{"compound": "WZnO₄", "space_group": "P2/c, #13", "method": "SCAN", "theoretical smallest direct band-gap energy Eg,dir [eV]": 3.33}
{"compound": "B19 PdTi", "method": "r2SCAN0", "local spin moment on Ti [μB]": 1.01}
{"compound": "CaPtO3", "space_group": "Cmcm", "method": "HSE06+D3", "volume per atom [Å^3/atom]": 11, "experiment": "volume = 11.40 Å³/atom (diffraction)"}
{"compound": "MoVO₅", "space_group": "P4/n, #85", "method": "DFT-PBE", "volume per atom [Å^3/atom]": 15, "experiment": "volume = 13.30 Å³/atom (diffraction)"}